In2Al2AsBi3 in P-4m2 was studied in TPSS, where its volume per atom equals 33 Å³/atom.

Ni2ZnSb (nickel zinc antimonide) in Fm-3m was studied in DFT-HSE06, where its volume per atom equals 14 Å³/atom.

Within DFT-r2SCAN, SnGe9 (tin germanide) in Imm2 is found to have a volume per atom of 24 Å³/atom.

Within DFT-r2SCAN, CdHgS2 (cadmium mercury sulfide) in Pmc2_1 is found to have a volume per atom of 26 Å³/atom.

Within DFT-PBEsol, InAl2As3 (indium aluminum arsenide) in Imm2 is found to have a volume per atom of 25 Å³/atom.

Within DFT (LDA), intermetallic HfTiAg2 in P4mm is found to have a volume per atom of 17 Å³/atom.

Within DFT-HSE06, W2TaNbC4 in Pmmm is found to have a volume per atom of 11 Å³/atom.

Within vdW-DF2, InAl3N3As in R3m is found to have a volume per atom of 15 Å³/atom.

Ca2ScTaO6 (calcium scandium tantalum oxide) in P4/mmm was studied in r2SCAN+D3(BJ)-ATM, where its volume per atom equals 13 Å³/atom.

Within PET-OMat-S (machine-learned potential), AgZnInSe3 (silver zinc indium selenide) in Cm is found to have a volume per atom of 27 Å³/atom.

Within GAM, Ga3AsSb2 in P3m1 (under an applied pressure of 4 GPa) is found to have a volume per atom of 27 Å³/atom.

Cd2SnSiAs4 in I-42m (+2.4% axial strain in the [100] direction) was studied in HSE12s, where its volume per atom equals 26 Å³/atom.

Within MS0, CdGa4Sb4S in R3m is found to have a volume per atom of 28 Å³/atom.

Within PET-MAD-S 1.6+D3(BJ) (machine-learned potential), alpha-NaCoO2 ((0001)-plane biaxial strain: -2%) is found to have a volume per atom of 9 Å³/atom.

Within optB88-vdW, Ti2HfCN2 in I4/mmm is found to have a volume per atom of 11 Å³/atom.

Cd2HgS2Te in Cm was studied in DFT-HSE06, where its volume per atom equals 29 Å³/atom.

Ca2HgGe in Fm-3m was studied in DFT-PBEsol, where its volume per atom equals 24 Å³/atom.

In experiments on MgO (Fm-3m), the volume is 9.34 Å³/atom (diffraction). Within LDA+U, MgO in P63mc is found to have a volume per atom of 12 Å³/atom.

Hg2Ge2Bi3As in C2 was studied in DFT (LDA), where its volume per atom equals 30 Å³/atom.

Ru4Ni3PdP4 (ruthenium nickel palladium phosphide) in P-43m was studied in BEEF-vdW, where its volume per atom equals 14 Å³/atom.

KSnSe3 (potassium tin selenide) in P-1 was studied in DFT (LDA), where its volume per atom equals 29 Å³/atom.

SnGe7C2 in I-4m2 (-1% biaxial strain in the (100) plane) was studied in DFT (LDA), where its volume per atom equals 18 Å³/atom.

CGe3Si in Imm2 was studied in r2SCAN+rVV10, where its volume per atom equals 17 Å³/atom.

HfSi4C3Ge2 in Cm was studied in DFT-r2SCAN, where its volume per atom equals 15 Å³/atom.

Within MACE-MPA-0 (machine-learned potential), Ti2ZnN MAX phase (+2.4% axial strain in the [1-100] direction) is found to have a volume per atom of 14 Å³/atom.

Within LAK, W3Ru in Pm-3n (remark: doubtful: the pseudopotential, basis or grid may have caused an error) is found to have a volume per atom of 16 Å³/atom.

Within DFT-r2SCAN, intermetallic Ti4Zn in I4/mmm ((100)-plane biaxial strain: -1.2%) is found to have a volume per atom of 16 Å³/atom.

Within DFT-r2SCAN, TlLaSTe in R3m is found to have a volume per atom of 34 Å³/atom.

Zn3Si2GeP6 in C2 was studied in DFT-HSE06, where its volume per atom equals 19 Å³/atom.

Within DFT-PBEsol, B2AsSb in R3m (+1.5% axial strain in the [1-100] direction) is found to have a volume per atom of 16 Å³/atom.

Experiment gives Ba3V2O8 (R-3m) a volume of 15.88 Å³/atom (diffraction). Ba3V2O8 (barium vanadium oxide) in R-3m was studied in DFT-HSE06, where its volume per atom equals 16 Å³/atom.

Na2NiZnO4 in P2/m was studied in HISS, where its volume per atom equals 10 Å³/atom.